First-principles data

crystal	symmetry	system	functional	volume [Å³ per atom]	lab value
ordered Si$_{0.5}$Sn$_{0.5}$	No. 216	-	PBEsol	26.9	-
antifluorite Na2S	Fm-3m	-1.6% biaxial strain in the (001) plane	PBE	23.0	unstrained Na2S (Fm-3m): volume 23.39 Å³/atom (diffraction)
IrMoO$_{5}$	No. 38	-	PBE	13.3	-
zinc-blende ZnS	-	-0.8% [001] uniaxial strain	PBEsol	19.2	unstrained ZnS (F-43m): volume 19.78 Å³/atom (diffraction)
In2BAsSb2	Pm	-	PBE	27.6	-
Sr$_{2}$ScTaO$_{6}$	No. 123	-	PBEsol	13.2	-
Al3P2As	C222	-	PET-MAD-S 1.6 (machine-learned potential)	21.3	-
BaSrSn6	Fm-3m	-	PBE	30.0	-
InAuSb$_{2}$	No. 115	-	LDA	31.0	-
MgO	F-43m	-	PBE	12.3	MgO (Fm-3m): volume 9.34 Å³/atom (diffraction)
Cd$_{3}$MgSe$_{3}$Te	No. 156	+0.5% [11$\bar{2}$0] uniaxial strain	PET-MAD-S 1.6 (machine-learned potential)	29.9	-
In	Pmmn	at 1 GPa	PBE	26.8	In (I4/mmm) at ambient pressure: volume 25.49 Å³/atom (diffraction)